CaO6SrTi2 (space group Imm2) | HISS | theoretical electronic band gap 4.43 eV
Cd6SSe7Zn2 (space group P3m1), biaxial ε_∥ = +4.5%, (0001) plane | r2SCAN meta-GGA | ΔE vs. the undeformed cell 28.35 meV/atom | average of the two in-plane principal stresses (tension taken as positive) 3.579 GPa
WIr4Al3 (space group P4/mmm) | HSE06 hybrid DFT | theoretical electronic band gap 0.00 eV
Mn2N (space group P6_3/mmc), biaxial ε_∥ = +3.6%, (0001) plane | DFT (PBEsol) | lowest ω_opt(Γ) (< 0 if imaginary) 168.1 1/cm
Li3O4Ta (space group C2/m) | HISS | theoretical E_g (direct) 5.273 eV [experiment: Li3O4Ta (alloy, Fm-3m): smallest direct gap 4.95 eV (diffuse reflectance)]
GaNbZn2 (space group P4/mmm) | BEEF-vdW | elastic stiffness constant C13 72.56 GPa | elastic stiffness constant C33 206.6 GPa | elastic stiffness constant C44 85.43 GPa | Poisson's ratio (Hill) 0.235 | v_L (polycrystal) 5.349 km s⁻¹ | speed of sound (shear waves, polycrystal) 3.146 km s⁻¹
ordered AlAs0.25Sb0.75 (space group P-4m2) | HLE17 | theoretical electronic band gap 1.45 eV
Cl6InMgTl (space group P312) | TASK | harmonic mean of the directional hole effective masses 0.942 m_0